Calculated properties

With DFT-PBE, we obtain for the (10-10) surface of MoN (P63/mmc) (7.4 Å film) a mean NN distance of 2.120 Å, a film thickness t from the outermost nuclear positions of 6.320 Å and a minimum nearest-neighbour distance of 2.101 Å. Calculations on Fe2Ni3Zn (P4/mmm) with PET-OMat-S (machine-learned potential) yield a stiffness matrix element C44 of 110.9 GPa. With hybrid DFT (HSE06), we obtain for gold replacing aluminum in delafossite copper aluminum dioxide (R3̄m) (1 of 7 replaced) (remark: doubtful) a computed largest eigenvalue gap in the neighborhood of the Fermi level of 1.715 eV. Calculations on the (11-20) surface of InGaN2 (R3m) (10.2 Å film) with PW91 (remark: doubtful: it includes the strain energy of another functional's geometry) yield a specific surface energy of 1.28 J/m2. Measurements on SnSSe (alloy, P-3m1) find a band gap of 1.59 eV (nanostructure, diffuse reflectance). With hybrid DFT (HSE06), we obtain for a two-dimensional (2D) nanosheet of monoclinic SnSSe (C2/m) (2 layers thick) a computed band gap of 1.52 eV. With AM05, we obtain for cubic Li₂RhGa (F4̄3m) a N(E) within ~0.2 eV of E_F of 0.331 states/eV per atom and an average v_F of 7.772 10⁵ m/s. Calculations on a two-dimensional (2D) nanosheet of rhombohedral HgSiCSe (R3m) (number of layers: 1) with PBE+D3(BJ) yield a N(E) within ~0.2 eV of E_F of 0.420 states/eV per atom. Calculations on monoclinic Mn₂CoNiP₂ (P2₁/m) with DFT-PBEsol yield a net magnetic moment μ of 0.84 μB/atom. With DFT-PBEsol, we obtain for the neutral yttrium vacancy (site 1 of 2) in monoclinic Y₂ScAlN₄ (P2/m) (cell size N_atoms = 32) an average outward displacement of the defect's nearest neighbors of 0.162 Å and a largest displacement magnitude among host-lattice atoms of 0.171 Å. With DFT-PBE, we obtain for the (111) cubic MgCd₃ surface (Pm3̄m) (slab thickness = 5.1 Å) a N(E) within ~0.2 eV of E_F of 0.353 states/eV per atom. Calculations on the (10-10) surface of Cd5MgS5Se (P31m) (12.4 Å film) with HSE06@PBE yield a computed minimum direct band gap of 2.689 eV. Calculations on alpha-WB (I41/amd) with vdW-DF yield a N(E) within ~0.4 eV of E_F of 0.312 states/eV per atom. Calculations on a two-dimensional (2D) nanosheet of rhombohedral Cr₂Cl₃Br₃ (R3) (number of layers: 1) with MS2 (remark: doubtful: it includes the strain energy of another functional's geometry) yield a ΔH_f of -1.21 eV atom⁻¹. With PBE+D3(BJ), we obtain for a two-dimensional (2D) nanosheet of monoclinic SnGeSe₄ (C2/m) (3 layers thick) a cleavage energy of 0.38 J/m2. With DFT-PBE, we obtain for orthorhombic W₃MoGeSi₇ (Amm2) an a-axis length of 3.241 Å, a b of 6.488 Å and a lattice parameter c of 15.83 Å. With DFT (LDA), we obtain for the (100) tetragonal AlGaAs₂ surface (P4̄m2) (slab thickness = 18.3 Å) a valence band maximum below the vacuum level of 5.18 eV. Calculations on WTi3C4 (C2/m) with DFT-PBEsol yield an a-axis length of 5.263 Å, a b of 3.040 Å, a lattice parameter c of 10.12 Å, a D_calc of 7.822 g/cm³, a mean NN distance of 2.147 Å and an average distance from W to its 6 nearest neighbors of 2.156 Å. Calculations on the (100) face of tetragonal ZrSiO₄ (zirconium(IV) silicate) (I4̄m2) (slab thickness = 7.5 Å) with HSE06@PBE yield a conduction band minimum below the vacuum level of 2.25 eV. Calculations on the (111) diamond cubic elemental silicon surface (15.7 Å thick hydrogen-passivated film) with DFT-PBE yield a valence band maximum below the vacuum level of 4.75 eV. With HSE06@PBE, we obtain for a two-dimensional (2D) nanosheet of orthorhombic WMoSSe₃ (Pmn2₁) (2 layers thick) (remark: doubtful) a valence band maximum below the vacuum level of 4.92 eV. With DFT-PBEsol, we obtain for a neutral Ge vacancy (next to 1 C) in Ge2SiC (P3m1) (32-atom cell) a largest displacement magnitude among host-lattice atoms of 0.586 Å. When MgGeO3 (phase not stated) is measured, the formation enthalpy is -1208.3 kJ/mol (298 K). With DFT (LDA), we obtain for magnesium metagermanate ilmenite a ΔH_f of -2.51 eV atom⁻¹. With revPBE, we obtain for the (010) face of orthorhombic MoP₂ (molybdenum diphosphide) (Cmc2₁) (slab thickness = 22.3 Å) a work function of 4.71 eV. With PBE+D3(BJ), we obtain for the neutral sulfur vacancy (next to 3 Mo) in hexagonal WMoS₄ (P6̄m2) (-3% biaxial strain in the (0001) plane, 24-atom supercell) an average outward displacement of the defect's nearest neighbors of -0.030 Å and a largest displacement magnitude among host-lattice atoms of 0.040 Å. With DFT-PBEsol, we obtain for a neutral Zr vacancy in ZrNbN2 (P3m1) (36-atom cell) a N(E) within ~0.4 eV of E_F of 0.305 states/eV per atom. With revPBE, we obtain for a neutral Sn interstitial in SiSn (P1) (24-atom cell) a computed E_LUMO − E_HOMO of 0.000 eV. With optB88-vdW, we obtain for the (101) tetragonal SrCo₂As₂ surface (I4/mmm) (slab thickness = 3.7 Å) a N(E) within ~0.2 eV of E_F of 1.492 states/eV per atom. With WC, we obtain for the (11-20) surface of SiC2 (P-3m1) (8.7 Å film) a work function of 4.74 eV. With MACE-MPA-0+D3(BJ) (machine-learned potential), we obtain for bismuth replacing tin (site 2 of 2) in trigonal Ti₂Sn₂S₇Se (P3m1) (1 of 6 replaced) an energy of substitution of 1.26 eV. Calculations on orthorhombic SnGeO₄ (Cmmm) with MACE-MPA-0+D3(BJ) (machine-learned potential) yield a V/N of 10.9 A^3/atom. With vdW-DF-cx, we obtain for a two-dimensional (2D) nanosheet of monoclinic NbWSe₄ (Cm) (number of layers: 1) a work function of 5.46 eV. With HSE03, we obtain for the neutral zirconium vacancy in a sheet of HfZrSe₄ (cell size N_atoms = 24) (remark: doubtful) a net spin magnetization integrated over the cell of 2 μ_B.